First-principles data

Formula & Symmetry & System & experiment & Theory & Remark & Result \\
\hline
PtAgCuAl & Pmmm & uniaxially strained by +1% along [010] & - & optB88-vdW & - & density of states N(E) averaged over approximately E_F ± 0.2 eV 0.367 states/eV per atom; average v_F 7.381 10⁵ m/s; E_strain 0.196 meV/atom; uniaxial stress (+ tensile, − compressive) 0.522 GPa \\
dhcp aluminum & - & ε_biax = +1% in the (0001) plane & unstrained Al (Fm-3m): volume = 16.41 Å³/atom (diffraction) & PBEsol & - & volume 16.3 Å3/atom \\
MnIrIn2 & Fm-3m & at 3 GPa & - & PBE & - & magnetization M 0.99 μ_B/atom \\
Co2Li11 & I-43m & - & - & SevenNet-l3i5 (machine-learned potential) & not the ground state & bulk modulus B_0 23 GPa \\